Simulation summary

| formula | space group | system | functional | remark | result | experimental value |
|---|---|---|---|---|---|---|
| YbFe$_{2}$Ge$_{2}$ | I4/mmm | - | PBEsol+SOC | 4f moments left out | net magnetic moment μ 0.45 μ_B/atom | - |
| Zr$_{4}$GaSnC$_{2}$ | P$\bar{6}$m2 | neutral Sn-on-Ga antisite defect, 32-site supercell, all Δμ = 0 relative to the elemental phases | r2SCAN+SOC | doubtful: it includes the strain energy of another functional's geometry | ΔE$_{f}$ -0.28 eV | - |
| Ba$_{2}$Cu$_{3}$Se$_{2}$O$_{2}$(100) surface | I4/mmm | 8.0 Å thick film | HSE06 hybrid DFT | - | calculated E$_{gap}$ 0.00 eV | - |
| Ba$_{2}$Ir$_{3}$O$_{8}$ | C2/m | N substitutional on O (site 2 of 3), 1 out of 16 | r2SCAN meta-GGA | doubtful: the average over energy may be far from the value at the Fermi level itself, and can even change the other way | density of electronic states g(E) within roughly 0.4 eV on either side of the Fermi level 0.426 states/eV per atom | - |
| cadmium oxide(101) surface | I4/mcm | 8.0 Å thick film | rev-vdW-DF2 | - | calculated E$_{gap}$ 0.54 eV | bulk CdO (Fm-3m): optical gap 2.1 eV (mostly optical gaps, may exceed electronic gap) |
| FePdP | P4/nmm | - | GGA-PBEsol | - | E$_{f}$ -0.60 eV per atom | - |
| CaPd$_{2}$Sb | Pnma | Sr substitutional on Ca, 1 out of 8 | r2SCAN+SOC | doubtful: it includes the strain energy of another functional's geometry | energy of substitution 0.00 eV | - |
| Sc$_{2}$NiAl$_{4}$Si$_{2}$(101) surface | I4/mmm | 7.8 Å thick film | HSE06 hybrid DFT | doubtful: it includes the strain energy of another functional's geometry | E$_{surf}$ 1.45 J/m2 | - |
| MgPd4As2 | P1 | neutral As vacancy (site 4 of 4), 28-atom cell, from the pure elements | GGA-PBEsol | - | ΔE$_{f}$ 1.13 eV | - |
| KSnH | Ama2 | (100) surface, 11.7 Å film | HSE06 hybrid DFT | - | E$_{surf}$ 0.43 J/m2 | - |
| Ge$_{3}$AsP$_{2}$ | C2/m | - | DFT-LDA | doubtful: it includes the strain energy of another functional's geometry | E$_{f}$ 0.01 eV per atom | - |
| Ta3B4 | Immm | - | r2SCAN meta-GGA | - | density of electronic states g(E) within roughly 0.4 eV on either side of the Fermi level 0.256 states/eV per atom | - |
| Ag2GeS3 | Imm2 | (010) surface, 11.6 Å film | HSE06 hybrid DFT | - | calculated lowest direct band-gap energy E$_{dir}$ 1.185 eV | bulk Ag2GeS3 (Cmc21): smallest direct gap 2.13 eV (powder, UV-vis diffuse reflectance) |
| ScZnGaO$_{4}$ | Imma | Mg substitutional on Ga, 1 out of 4 | PET-OMat-S (machine-learned potential) | - | energy of substitution -0.11 eV | - |
| In$_{2}$GaAs$_{3}$ | Pm | C substitutional on As (site 3 of 6), 1 out of 12 | DFT-LDA | doubtful: it includes the strain energy of another functional's geometry | energy of substitution 3.02 eV | - |
| PtAg$_{8}$(001) surface | I4/mmm | 4.0 Å thick film | r2SCAN meta-GGA | - | mean nearest-neighbour distance 2.780 Å; film thickness measured between the outermost atomic centers 2.171 Å; minimum atomic pair distance r$_{min}$ 2.746 Å | - |
| Sr2Ca2Bi2S | I4/mmm | - | WC | doubtful: it includes the strain energy of another functional's geometry | E$_{f}$ -1.40 eV per atom | - |
| La$_{2}$Ir$_{4}$CuAs$_{3}$ | P$\bar{4}$m2 | neutral As-on-Ir antisite defect (site 2 of 3), 40-atom simulation cell | r2SCAN meta-GGA | - | density of electronic states g(E) within roughly 0.4 eV on either side of the Fermi level 0.401 states/eV per atom | - |
| Pt$_{2}$PdNi$_{4}$(11$\bar{2}$0) surface | R3m | 4.0 Å thick film | GGA-PBEsol | - | density of electronic states g(E) within roughly 0.2 eV on either side of the Fermi level 1.766 states/eV per atom; DOS spin polarization near E$_{F}$ -68.13 %; maximum site-projected spin moment 0.967 μB | - |
| MgPt$_{6}$Al | P4/mmm | - | r2SCAN meta-GGA | - | density of electronic states g(E) within roughly 0.4 eV on either side of the Fermi level 0.646 states/eV per atom | - |
| ZrSSe(010) surface | Pnma | 3.8 Å thick film | TASK | - | electron affinity 4.09 eV | - |
| TaVGe | P$\bar{6}$2m | - | SevenNet-l3i5 (machine-learned potential) | - | G$_{H}$ 52.65 GPa; modulus of elasticity (Hill average) 142.9 GPa; C$_{11}$ 227.5 GPa; C$_{12}$ 131.9 GPa; C$_{13}$ 143.5 GPa; C$_{33}$ 202.8 GPa | - |
| Au$_{2}$Ag$_{2}$In | R3m | neutral Au vacancy (next to 9 Au and 3 In), 35-atom simulation cell | r2SCAN meta-GGA | - | density of electronic states g(E) within roughly 0.4 eV on either side of the Fermi level 0.313 states/eV per atom | - |
| GaB2P2Sb | P3m1 | (11-20) surface, 5.4 Å film | r2SCAN meta-GGA | - | E$_{surf}$ 0.94 J/m2 | - |